Computed values

Within HSE06+D3, delafossite LaCuO2 (R-3m) is found to have a computed least direct gap of 3.97 eV.
frankdicksonite (barium fluoride) was studied in rVV10 (remark: without LO-TO splitting), where its top optical phonon equals 247 cm-1. As measured, BaF2 (Fm-3m) has a highest zone-centre phonon of 240.9 cm⁻¹ (fluorite, single crystal, 300 K, Raman spectroscopy).